According to r2SCAN meta-GGA, orthorhombic Lu<sub>2</sub>Co<sub>2</sub>Al (space group Immm) has a density of 9.607 g/cm^3, a mean nearest-neighbour (NN) spacing of 2.571 Å, an a of 3.946 Å, a b lattice parameter of 5.352 Å, a unit-cell parameter c of 8.099 Å and a mean distance between the cobalt site and the 10 closest atoms of 2.728 Å. According to r2SCAN meta-GGA, cubic Hf<sub>2</sub>AgGa (space group Fm-3m) has a density of 11.83 g/cm^3, a mean nearest-neighbour (NN) spacing of 2.899 Å, an a of 6.696 Å and a mean distance between the hafnium site and the 8 closest atoms of 2.899 Å. At the r2SCAN meta-GGA level, trigonal Cu<sub>2</sub>In<sub>3</sub> (space group P-3m1) shows a density of 8.135 g/cm^3, a mean nearest-neighbour (NN) spacing of 2.717 Å, an a of 4.500 Å, a unit-cell parameter c of 5.488 Å and a mean distance between the copper site and the 11 closest atoms of 2.858 Å. At the HSE06 hybrid DFT level, AsBi3KRb3Sr4 (space group I4mm, #107) shows a density of 4.072 g/cm^3, a mean nearest-neighbour (NN) spacing of 3.363 Å, an a of 8.008 Å, a unit-cell parameter c of 17.14 Å, a mean bond length at the Bi site for 5-fold coordination of 3.426 Å and a mean bond length at the As site for 5-fold coordination of 3.243 Å. At the r2SCAN meta-GGA level, hexagonal BaRh<sub>3</sub>Ga<sub>2</sub> (space group P6/mmm) shows a density of 8.845 g/cm^3, a mean nearest-neighbour (NN) spacing of 2.656 Å, an a of 5.831 Å, a unit-cell parameter c of 3.733 Å and a mean distance between the gallium site and the 6 closest atoms of 2.513 Å. According to r2SCAN meta-GGA, B20 iron monosilicide (biaxially strained by +3% in the (001) plane) has a density of 6.260 g/cm^3, a mean nearest-neighbour (NN) spacing of 2.274 Å, a smallest first-neighbour distance of iron of 2.274 Å, a longest Fe bond length in the first coordination shell of 2.761 Å and a strain perpendicular to the (001) plane of -1.766 %. In the lab, unstrained FeSi (P213) shows a density of 6.1 g/cm³ (300 K). At the DFT (PBEsol) level, ScAgSi (space group P-6m2) shows a density of 5.902 g/cm^3, a mean nearest-neighbour (NN) spacing of 2.651 Å, an a of 4.333 Å, a unit-cell parameter c of 3.131 Å and a mean distance between the silicon site and the 3 closest atoms of 2.502 Å. According to HSE06 hybrid DFT, tetragonal NaCu<sub>2</sub>PSe<sub>4</sub> (space group I-42m) has a density of 4.538 g/cm^3, a mean nearest-neighbour (NN) spacing of 2.364 Å, an a of 6.156 Å, a unit-cell parameter c of 9.598 Å and a mean bond length at the Se site for 3-fold coordination of 2.385 Å. According to r2SCAN meta-GGA, tetragonal Zr<sub>2</sub>Ti<sub>2</sub>PbP (space group I4mm) has a density of 7.523 g/cm^3, a mean nearest-neighbour (NN) spacing of 2.720 Å, an a of 3.851 Å, a unit-cell parameter c of 15.37 Å and a mean distance between the phosphorus site and the 9 closest atoms of 2.722 Å. According to r2SCAN meta-GGA, tetragonal SrCu<sub>2</sub>Ge<sub>2</sub> (space group I4/mmm) has a density of 6.489 g/cm^3, a mean nearest-neighbour (NN) spacing of 2.627 Å, an a of 4.250 Å, a unit-cell parameter c of 10.20 Å and a mean distance between the copper site and the 4 closest atoms of 2.466 Å. As measured, it has a = 4.28, c = 10.31 Å. At the r2SCAN meta-GGA level, NbCu4 (space group I4/m) shows a density of 8.985 g/cm^3, a mean nearest-neighbour (NN) spacing of 2.474 Å, an a of 5.682 Å, a unit-cell parameter c of 3.974 Å and a mean distance between the niobium site and the 12 closest atoms of 2.652 Å. At the r2SCAN meta-GGA level, rhombohedral KLuO<sub>2</sub> (space group R3m) shows a density of 6.625 g/cm^3, a mean nearest-neighbour (NN) spacing of 2.376 Å, an a of 3.364 Å, a unit-cell parameter c of 18.88 Å and a mean distance between the lutetium site and the 6 closest atoms of 2.260 Å. According to r2SCAN meta-GGA, tetragonal Ta<sub>3</sub>VPt<sub>4</sub> (space group I4/mmm) has a density of 18.25 g/cm^3, a mean nearest-neighbour (NN) spacing of 2.772 Å, an a of 5.545 Å, a unit-cell parameter c of 8.134 Å, a mean bond length at the V site for 12-fold coordination of 2.807 Å and a mean bond length at the Ta site for 12-fold coordination of 2.807 Å. At the r2SCAN meta-GGA level, trigonal ordered CdBeS<sub>0.5</sub>Te<sub>1.5</sub> (space group P3m1) shows a density of 5.152 g/cm^3, a mean nearest-neighbour (NN) spacing of 2.525 Å, an a of 4.158 Å, a unit-cell parameter c of 14.16 Å and a mean distance between the beryllium site and the 4 closest atoms of 2.477 Å. According to r2SCAN meta-GGA, monoclinic ordered Na<sub>0.75</sub>Li<sub>0.25</sub>Cl<sub>0.5</sub>I<sub>0.5</sub> (space group C2) has a density of 2.507 g/cm^3, a mean nearest-neighbour (NN) spacing of 2.597 Å, an a of 13.74 Å, a b lattice parameter of 6.544 Å, a unit-cell parameter c of 6.473 Å and a conventional unit cell angle β of 114.2 degrees. According to r2SCAN meta-GGA, tetragonal ordered Ti<sub>3</sub>ZnAl<sub>0.5</sub>In<sub>1.5</sub> (space group I4mm) has a density of 6.349 g/cm^3, a mean nearest-neighbour (NN) spacing of 2.824 Å, an a of 4.115 Å, a unit-cell parameter c of 24.39 Å, a mean bond length at the Al site for 12-fold coordination of 2.907 Å and a mean bond length at the In site for 12-fold coordination of 2.960 Å.